- orthorhombic Au2CdSiSe2Te2 (space group No. 42): MACE-MPA-0 (machine-learned potential) (remark: without LO-TO splitting) ω_max(Γ) 305 cm-1
- orthorhombic Ti-Ir compound Ti2Ir7 (space group No. 69): PBEsol DOS near E_F (about ±0.2 eV) 1.053 states/eV per atom
- trigonal hafnium tin vanadium selenide (Hf2SnV2Se10) (space group No. 164): rVV10 DOS near E_F (about ±0.4 eV) 0.447 states/eV per atom, spin polarisation near the Fermi level 68.76 %, maximum site-projected spin moment 1.340 μB
- tetragonal iron palladium arsenide (FePdAs) (space group No. 129): revTPSS spectral reflectance at 589 nm 54.17 %, refractive index at 589 nm 3.242, optical extinction coefficient at a wavelength of 589 nm 3.210, refractive index at 193 nm 1.608, optical extinction coefficient at a wavelength of 193 nm 2.060
- trigonal AsInPbCl6 (space group No. 149): SevenNet-0 (machine-learned potential) lowest zone-center optical phonon frequency (negative if imaginary) -128.3 cm-1
- Ni4CoAl5 (space group P4/mmm): HSE06 K_0 177 GPa
- trigonal Sn-Ni compound Sn3Ni2 (space group No. 164): HSE06 DOS near E_F (about ±0.2 eV) 0.357 states/eV per atom
- tetragonal silver gallium sulfide, +1.6% biaxial strain parallel to (100): HSE06 average electron effective mass 0.19 m0
- trigonal molybdenum tantalum selenide (Mo3TaSe8) (space group No. 164): HSE06 DOS near E_F (about ±0.4 eV) 0.362 states/eV per atom
- tetragonal scandium platinum antimonide (ScPt5Sb) (space group No. 123): rMS-RPBEl V/N 17.1 Å³ per atom
- orthorhombic Cu3AsS4 (space group No. 42): PBEsol (remark: doubtful: it relaxed to a cell whose proportions differ from the given one's by over 8%) DOS near E_F (about ±0.4 eV) 0.258 states/eV per atom
- trigonal platinum cobalt silicide (Pt2Co3Si4) (space group No. 156): r2SCAN density 9.222 g/cc, mean NN distance 2.319 Å, unit cell dimension a 3.693 Å, unit-cell parameter c 10.36 Å, d_avg (Co site to first-shell neighbours) 2.366 Å
- rhombohedral Zn2SSe (space group No. 160), at p = 3 GPa: r2SCAN unit cell dimension a 3.856 Å, unit-cell parameter c 18.92 Å, density 4.944 g/cc, mean NN distance 2.332 Å, minimum first-shell coordination distance d_min of Zn 2.300 Å, longest Zn bond length in the first coordination shell 2.422 Å
- orthorhombic Mn-Fe-Co-Ni compound MnFeCoNi5 (space group No. 38): MACE-MPA-0 (machine-learned potential) lowest zone-center optical phonon frequency (negative if imaginary) 143.4 cm-1
- tetragonal trivanadium silicide (space group No. 121): r2SCAN V/N 13.2 Å³ per atom; vs experimental value: V3Si (Pm-3n): volume 13.24 Å³/atom (diffraction)
- trigonal thorium copper antimonide (ThCu2Sb2) (space group No. 164), +1.5% biaxial strain parallel to (0001): PBEsol theoretical electronic band gap 0.00 eV
- rhombohedral Ca-Cu-In compound CaCu2In (space group No. 166): HSE06 Debye temperature Θ_D from the average sound velocity 259.8 K
- monoclinic cobalt titanium telluride (CoTi2Te4) (space group No. 12): PBEsol+SOC DOS near E_F (about ±0.2 eV) 0.715 states/eV per atom
- C3H12InN (space group R3m): HSE06+D3 V/N 10.5 Å³ per atom
- orthorhombic SnGeSeTe (space group No. 47), at p = 2 GPa: PBEsol V/N 25.4 Å³ per atom
- BaCdTiSe4 (space group P21/m): LDA (remark: doubtful: it includes the strain energy of another functional's geometry) E_f -1.09 eV atom⁻¹
- triclinic C2Cl16Si6 (space group No. 2): LDA theoretical electronic band gap 4.26 eV
- trigonal Ta4Sb2AsP (space group No. 164): PBEsol (remark: without LO-TO splitting) ω_max(Γ) 391 cm-1
- Ti3Co5Al4 (space group Pmm2), +4.5% biaxial strain in the (010) plane: PBEsol theoretical electronic band gap 0.00 eV
- tetragonal Sc-Mn-Al compound ScMn2Al5 (space group No. 139), +1.6% biaxial strain in (001), no Poisson relaxation: PBEsol DOS near E_F (about ±0.4 eV) 0.479 states/eV per atom, maximum site-projected spin moment 2.243 μB, strain energy 6.608 meV per atom, average in-plane stress (σ_xx + σ_yy)/2 (tensile > 0) 4.305 GPa
- orthorhombic Nb-Cu compound Nb3Cu (space group No. 65): r2SCAN theoretical electronic band gap 0.00 eV
- rhombohedral Rb-K-Hg-Bi compound Rb2KHg3Bi2 (space group No. 166), cell parameters taken from Rb2KAu3Bi2: SOGGA DOS near E_F (about ±0.2 eV) 0.745 states/eV per atom
- orthorhombic Zn3STe2 (space group No. 44): HSE06 (remark: doubtful: it includes the strain energy of another functional's geometry) E_f -0.68 eV atom⁻¹
- tetragonal potassium aluminum selenide (KAlSe2) (space group No. 140), +2.4% biaxial strain in (001), no Poisson relaxation: HSE06 theoretical electronic band gap 3.81 eV
- rhombohedral Rb3SbF6 (space group No. 146), +2% biaxial strain in (0001), no Poisson relaxation: mBJ theoretical smallest direct gap 6.126 eV
- tetragonal chromium zirconium niobium nitride (CrZr2NbN4) (space group No. 119), magnetic moments reversed on every other (001) plane: r2SCAN (remark: doubtful: it includes the strain energy of another functional's geometry) E − E(FM start) -23.75 meV per Cr atom
- tetragonal chromium platinum phosphide (CrPt5P) (space group No. 123), parallel spins: r2SCAN DOS near E_F (about ±0.4 eV) 0.655 states/eV per atom, spin polarisation near the Fermi level 63.32 %, maximum site-projected spin moment 3.430 μB